Simulation summary

According to HISS, monoclinic Pb6SSe5 in C2/m (+1% (100) biaxial strain, out-of-plane dimension fixed) has a calculated band gap E_g of 0.91 eV.
According to WC, pyrite-type ruthenium ditelluride (at p = 3 GPa) has a calculated band gap E_g of 0.00 eV. Experimentally, RuTe2 (Pa-3) at ambient pressure has a band gap of 0.39 eV (single crystal, optical absorption).
At the DFT-HSE06 level, monoclinic Cs2Li2ThO4 in C2/m (same cell size and shape as Rb2Li2ThO4) shows a calculated band gap E_g of 4.12 eV.
At the mBJ level, trigonal ZrPd2O6 in P-31m (+1% axial strain in the [1-100] direction) shows a calculated band gap E_g of 2.10 eV.
According to DFT (LDA), BeTe in F-43m has a calculated band gap E_g of 1.93 eV. When it is measured, the band gap is 2.8 eV (indirect).
According to DFT (LDA), monoclinic MgGeO3 (magnesium metagermanate) in P21/m ((001)-plane biaxial strain: +3.6%) has a calculated band gap E_g of 2.89 eV. Experimentally, unstrained MgGeO3 (Pbca) has an optical gap of 5.68 eV (polycrystal, 295 K, diffuse reflectance).
At the HISS+SOC level, BaYTe2 in R-3m shows a calculated band gap E_g of 0.00 eV.
At the BEEF-vdW level, MoWS2Se2 in Cm shows a calculated band gap E_g of 1.19 eV. In experiments on MoWS2Se2 (alloy, P63/mmc), the optical gap is 1.74 eV (nanostructure, UV-Vis absorbance).
According to DD-RSH-CAM, Al3As2Bi in Imm2 has a calculated band gap E_g of 1.21 eV.
At the SCC-DFTB (tight binding) level, hcp elemental silver in P63/mmc (sheared by +0.75% between the [11-20] and [0001] axes) shows a calculated band gap E_g of 0.00 eV. Measurements on unstrained Ag (Fm-3m) find a band gap of 0 eV (a metal, no gap).
At the HSEsol+SOC level, NiAs-type PtSn shows a calculated band gap E_g of 0.00 eV. In experiments on it, the band gap is 0 eV (B8_1, a metal, no gap).
At the HISS level, orthorhombic LaAuS2 in Pmma shows a calculated band gap E_g of 0.94 eV.